Y8Si3Te3Se [R-3m], neutral selenium-on-silicon antisite defect, 30-atom host supercell, chemical potentials taken from the elemental phases; optPBE-vdW (remark: doubtful: it includes the strain energy of another functional's geometry); formation energy -2.02 eV
WTaS4 [Pmmn], two-dimensional (2D) nanosheet, 2-layer; rev-vdW-DF2; work function 6.06 eV
TiSnTaS6 [Cm], sheet, 2 layers; rVV10; density of states within about 0.2 eV of the Fermi level 0.305 states/eV per atom
Zr4Se3Te5 [Pm]; DFT-LDA (remark: doubtful: it includes the strain energy of another functional's geometry); formation energy -1.09 eV per atom
PdRh5Mn6(010) slab [Cmmm], 6.4 Å slab; HSE06 hybrid DFT; net magnetic moment 2.46 μB per atom
TiAl8 [I4/mmm], (110) surface, 12.2 Å film; MVS; density of states within about 0.2 eV of the Fermi level 0.489 states/eV per atom
La2Au3AgAl4 [P-4m2], neutral Au-on-Al antisite (site 2 of 3), 30-atom cell; r2SCAN meta-GGA; density of states within about 0.4 eV of the Fermi level 0.534 states/eV per atom
CrZn2MgN4 [Pmn2_1]; r2SCAN meta-GGA; lattice constant a 6.429 Å; lattice constant b 5.511 Å; lattice constant c 5.200 Å
SnHfS2Te2 [P3m1], bismuth-on-tellurium substitution (site 4 of 4), 1 out of 12; PET-OMat-S (machine-learned potential) (remark: doubtful: it includes the strain energy of another functional's geometry); substitution energy 1.56 eV
Pd4LaCaGe2 [P-6m2]; r2SCAN meta-GGA; lattice constant a 4.369 Å; lattice constant c 9.735 Å
HgCu2SiS4 [I-42m]; AM05 (remark: doubtful: it includes the strain energy of another functional's geometry); formation energy -0.36 eV per atom
tungsten(IV) chloride [C2/m], tellurium-on-chlorine substitution (site 1 of 3), 1 out of 24; r2SCAN meta-GGA; computed widest gap near the Fermi level 0.641 eV; computed gap between filled and empty levels 0.342 eV
Ta3W4Cr [P4/mmm]; HSE06 hybrid DFT; density of states within about 0.2 eV of the Fermi level 0.439 states/eV per atom
LaTe2S [Cmcm]; r2SCAN+D3(BJ); lattice constant a 4.256 Å; lattice constant b 25.23 Å; lattice constant c 4.263 Å; density 6.184 g/cm³; mean distance to the nearest neighbour 2.941 Å; mean spacing of the layers 12.61 Å
L10 iron platinum; MS1; net magnetic moment 1.70 μB per atom [lab value: net moment 1.7 μB/atom]
wolframite-type gallium orthotantalate, selenium-on-gallium substitution, 1 out of 4; DFT-LDA; net spin moment of the cell 0.999 μB